Task: estimate the MACE-MPA-0 (machine-learned potential) result for orthorhombic CrCo4Ga3 (Pmmm, No. 47).
Answer: lowest optical phonon at the zone centre (negative if imaginary) 80.71 cm⁻¹

Task: estimate the EAM (force field) result for tetragonal ZrAu6Al (P4/mmm, No. 123) (remark: doubtful: it relaxed to a cell whose proportions differ from the given one's by over 8%).
Answer: bulk modulus 125 GPa

Task: estimate the r²SCAN50 result for C40 CrSi2 (P6_222, No. 180) (-2% uniaxial strain along [11-20]).
Answer: calculated smallest direct gap 4.438 eV
In experiments on unstrained CrSi2 (P6222), the smallest direct gap is 0.67 eV (optical absorption).

Task: estimate the DFT-PBEsol result for orthorhombic FePtPdNi (Pmm2, No. 25).
Answer: density of states within about 0.4 eV of the Fermi level 0.947 states/eV per atom, spin polarisation near the Fermi level -56.46 % and largest spin moment on one atom 3.212 μB

Task: estimate the PBEsol+DMFT result for monoclinic CrHf2NbN4 (C2/m, No. 12).
Answer: largest lasting moment of a d shell in the paramagnet 2.224 μB and largest instantaneous moment of a d shell 2.628 μB

Task: estimate the DFT (LDA) result for hexagonal CaO (P6_3mc, No. 186).
Answer: calculated band gap 3.20 eV
Experiment gives CaO (Fm-3m) a band gap of 7.0 eV.

Q: What does AM05 give for tetragonal Sr2NiPt3Si4 (P-4m2, No. 115)?
A: The formation energy is -0.86 eV per atom.

Q: What does DFT-r2SCAN give for Ag2PdO2 (Immm) (+1% biaxial strain in the (010) plane)?
A: The volume is 13.8 Å³ per atom.
Measurements on unstrained Ag2PdO2 (Immm) find a volume of 13.56 Å³/atom (diffraction).

Task: estimate the TM result for cubic WCo2 (Fd-3m, No. 227) (spins ferromagnetic) (remark: doubtful: it includes the strain energy of another functional's geometry).
Answer: formation energy 0.03 eV per atom

Q: What does mBEEF give for monoclinic In3AsSb2 (Cm, No. 8)?
A: The density of states within about 0.2 eV of the Fermi level is 0.391 states/eV per atom.

Q: What does r²SCAN+rVV10 give for monoclinic C6H10F6N2Si (P2/c, No. 13)?
A: The calculated band gap is 4.67 eV.

Task: estimate the DFT-r2SCAN result for cubic Ba2PtNiO6 (Fm-3m, No. 225).
Answer: elastic constant C44 84.22 GPa, largest spin moment on one atom 1.730 μB, Poisson's ratio (Hill average) 0.292, longitudinal speed of sound in a polycrystal 5.396 km/s, transverse speed of sound in a polycrystal 2.922 km/s and elastic Debye temperature 412.7 K

Task: estimate the DFT-r2SCAN result for monoclinic Rb2LaYTe4 (P2/m, No. 10).
Answer: lattice constant a 8.028 Å, lattice constant b 4.632 Å, lattice constant c 8.916 Å, density 4.772 g/cm³, mean distance to the nearest neighbour 3.282 Å and β of the conventional cell 107.4 °

Task: estimate the TM result for tetragonal LaPtAsO (P4/nmm, No. 129) (remark: doubtful: it includes the strain energy of another functional's geometry).
Answer: formation energy -1.92 eV per atom

Q: What does DFT-PBEsol give for GdNbO4 (C2/c)?
A: The volume is 12.4 Å³ per atom.

Q: What does HSE03 give for NiCuIr (Imma) (at 4.5 GPa)?
A: The calculated band gap is 0.00 eV.